First-principles data

According to HSE06 hybrid DFT, tetragonal Ga4N3P (I-42m) has a calculated max. energy gap near EF of 1.752 eV and a calculated occupied-unoccupied gap of 1.752 eV. According to HSE06 hybrid DFT, a neutral Rb vacancy defect (v_Rb) in rhombohedral RbSnCl3 (R-3) (periodic cell with 30 atoms) has a calculated max. energy gap near EF of 3.889 eV, a calculated occupied-unoccupied gap of 0.124 eV, a total magnetization of the cell of 1 Bohr magnetons and a largest single-site spin moment (m_max) of 0.140 Bohr magnetons. According to DFT-LDA, orthorhombic SnGeCSi5 (P222) has a near-Fermi-level density of states (DOS, window half-width ≈ 0.4 eV) of 0.213 states/eV per atom. At the r2SCAN meta-GGA level, a (10-11)-oriented surface of rhombohedral V4Pt (R-3m) (thickness t = 3.5 Å) shows a near-Fermi-level density of states (DOS, window half-width ≈ 0.2 eV) of 1.124 states/eV per atom. At the HSE06 hybrid DFT level, Ge substituting for As (site 1 of 2) in Ga4As3Bi (C2) (1 in 18) (remark: doubtful) shows a substitution energy of 0.96 eV. According to PBEsol+DMFT, a neutral La vacancy (next to 4 Ge, 4 La, 8 Ni and 6 P) in La2Ni4GeP3 (P4mm) (30-atom cell) has a highest long-lived on-site d-electron moment in the paramagnetic (PM) phase of 0.056 Bohr magnetons and a maximum equal-time d-shell moment of 0.998 Bohr magnetons. According to PBEsol+SOC, tetragonal CoPtNi2 (I4/mmm) has a magnetization M of 0.83 μ_B/atom. In experiments on Ag2TeS3 (Cc), the volume is 22.90 Å³/atom (diffraction). According to PET-MAD-S 1.6 (machine-learned potential), Ag2TeS3 (Cc) has a volume per atom of 23.9 A^3/atom.